First-principles data

## rock-salt NaCl (Fm-3m), neutral Na vacancy, 32-atom cell, Na-rich
DFT-PBEsol results
formation energy E_f: 5.03 eV

## BiI3 (bismuth(III) iodide) (#162), two-dimensional crystal, 1 monolayer
SCAN results
calculated direct gap E_g,dir: 2.859 eV
experimental value: bulk BiI3 (R-3): smallest direct gap 1.96 eV (single crystal, spectroscopic ellipsometry)

## MgAl, (11-20) film, about 9 Å thick ({110} on the underlying cubic axes), with Pb for the outermost Mg
DFT-PBE results
mean nearest-neighbor separation: 2.858 Å
thickness d from the bottommost to the topmost atom: 8.138 Å
distance from a substituent to the closest unsubstituted atom of the slab: 3.076 Å

## Ga2AlBN2P2 (#6)
PET-OMat-S (machine-learned potential) results
bulk modulus B_0: 123 GPa

## ordered Si0.5Ge0.5O2 (#65), (100)-oriented surface, 9.2-Å-thick slab
DFT-PBE results
electron affinity χ: 5.46 eV

## Ba2SnPbHf4O12 (#25)
AM05 results
mean atomic volume: 14.2 Å3/atom

## CsCl (Pm-3m), (110) surface, 8.4 Å film
DFT-r2SCAN results
calculated direct gap E_g,dir: 5.238 eV
experimental value: bulk CsCl (Pm-3m): band gap 8.0 eV

## TiMoC (P3m1)
PET-OMat-S (machine-learned potential) results
second-order elastic constant C44: 63.94 GPa

## ordered W0.5Mo0.5Se1.75Te0.25 (#8), neutral molybdenum on the selenium site (site 1 of 7), 24-atom supercell
r²SCAN+rVV10 results
net spin magnetic moment per cell: 2 μB
largest atomic spin magnetic moment: 1.701 μB

## BiSbSe3, substitutional arsenic impurity at the selenium site (next to 3 Sb) in a sheet, 1/21 substitution
HSEsol results
remark: doubtful
electron affinity χ: 5.83 eV

## TiTaC2 (R-3m), (11-20) surface, 6.2 Å film
MACE-MPA-0 (machine-learned potential) results
surface formation energy: 3.08 J/m^2

## ordered MoS0.75Te1.25 (#156)
HSE06@PBE results
calculated largest energy gap near the Fermi level: 0.648 eV
calculated energy separation between the highest filled and lowest empty states: 0.648 eV

## chalcopyrite copper gallium ditelluride, (110)-oriented surface, 8.5-Å-thick slab
PBEsol+D3(BJ) results
electron affinity χ: 3.87 eV

## TaNbP2 (Cm), (010) surface, 5.0 Å film
r²SCAN+rVV10 results
remark: doubtful: it includes the strain energy of another functional's geometry
surface formation energy: 3.09 J/m^2

## ordered ZnSe0.2Te0.8 (#160), substitutional mercury impurity at the zinc site (site 1 of 5), 1/20 substitution
DFT-PBE results
remark: doubtful: it includes the strain energy of another functional's geometry
energy of substitution: 0.82 eV

## MoReS4 (#51)
PBE+D3(BJ) results
mean atomic volume: 17.0 Å3/atom

## BAs (boron monoarsenide) (#42), two-dimensional crystal, 3L
rVV10 results
electron affinity χ: 4.40 eV

## ordered Ta1.5Nb0.5O5 (#6), neutral vacant oxygen site (site 8 of 10), 28-atom supercell
DFT-PBEsol results
mean radial shift ⟨Δr⟩ of the defect's first neighbours (negative if inward): -0.017 Å
largest atomic shift in the host crystal: 0.157 Å

## TaCo2Cu (#156)
DFT-PBEsol results
net magnetic moment μ: 0.75 μB/atom

## orthorhombic nickel monogermanide (#62), (100)-oriented surface, 8.0-Å-thick slab
DFT-PBEsol results
electron work function: 4.71 eV

## AgCuNiSn (#31)
DFT (LDA) results
remark: doubtful: it includes the strain energy of another functional's geometry
formation enthalpy: 0.07 eV per atom

## NaLaCd4P4 (#10), (100)-oriented surface, 7.0-Å-thick slab
DFT-PBE results
calculated direct gap E_g,dir: 1.060 eV

## Ga3AlN2P2 (Cm), neutral Al vacancy, 32-atom cell
DFT-PBEsol results
remark: doubtful: the moment doesn't fit the electron count, so bands are partly filled on this k-mesh
net spin magnetic moment per cell: 0.778 μB
largest atomic spin magnetic moment: 0.161 μB

## LaScGe (#139), (100)-oriented surface, 6.5-Å-thick slab
DFT-r2SCAN results
electronic DOS in a window of about ±0.2 eV centered on the Fermi energy: 1.531 states/eV per atom